DFT results

compound  space group  case  observed  functional  remark  result
BaSrMg5Ag5  Pmmm, no. 47  -  -  GGA-PBEsol  -  formation energy -0.21 eV/atom
BaCuSi  P213, no. 198  (001) face, 6.5 Å slab  -  GGA-PBEsol  -  density of states within about 0.2 eV of the Fermi level 0.550 states/eV per atom
Ra2Sn  Fm-3m, no. 225  (111) face, 14.7 Å slab  -  r²SCAN+SOC  -  computed band gap 0.17 eV
TiTaNb2N4  P4mm, no. 99  -  -  GGA-PBEsol  -  density of states within about 0.4 eV of the Fermi level 0.430 states/eV per atom
CuMnSeTe  Cm, no. 8  neutral antisite copper on the manganese sublattice (CuMn), cell size N_atoms = 32  -  r²SCAN  -  density of states within about 0.4 eV of the Fermi level 0.516 states/eV per atom; spin polarisation near the Fermi level 6.65 %; net spin moment of the cell 4.069 μB; largest spin moment on one atom 4.182 μB
Zr2Pd2Au  Cmcm, no. 63  (001) face, 4.9 Å slab  -  BEEF-vdW  -  density of states within about 0.2 eV of the Fermi level 0.925 states/eV per atom
Fe2TlS2  I4/mmm, no. 139  manganese substitutional on iron (MnFe), site fraction 1/10  -  LDA  doubtful: it includes the strain energy of another functional's geometry  substitution energy 0.07 eV
Ag3HfF7  Cm  -  -  GGA-PBEsol  -  static dielectric constant 13.1
Sr2CoB2O6  C2/m, no. 12  lanthanum substitutional on strontium (LaSr), site fraction 1/6  -  r²SCAN  not the ground state  net spin moment of the cell 8 μB; largest spin moment on one atom 2.463 μB
LaCrF6  Fm-3m  O substituting for F, 1 in 24  -  GGA-PBEsol  -  lattice constant a 8.407 Å; mean distance from the doped site to its nearest neighbour 1.665 Å; change in volume per atom -0.520 %
barium triselenide (BaSe3)  Cmcm, no. 63  (001) face, 5.8 Å slab  bulk BaSe3 (P-421m): band gap = 1.6 eV (powder, optical absorption edge)  r²SCAN+D4  -  computed band gap 1.04 eV
PbSnPo2  R-3m, no. 166  -  -  PET-MAD-S 1.6 (machine-learned potential)  -  bulk modulus 39 GPa
MnP-type platinum monosilicide  -  cadmium substitutional on silicon (CdSi), site fraction 1/16  -  GGA-PBEsol  -  density of states within about 0.4 eV of the Fermi level 0.232 states/eV per atom
dimagnesium tricarbide (Mg2C3)  Pnnm, no. 58  -  -  HSE06  -  computed smallest direct gap 3.535 eV
ordered In0.75Al0.25Sb  C2/m, no. 12  (100) face, 14.0 Å slab  -  HSE06  doubtful: the cells may differ in a second way, such as a distortion that only some of them made, so their differences needn't come from the stated change  work function 4.01 eV
Ag2BiSbSe4  Imma  As substituting for Se (next to 3 Ag, 1 Bi and 2 Sb), 1 in 16  -  r²SCAN  -  computed widest gap near the Fermi level 0.255 eV; computed gap between filled and empty levels 0.000 eV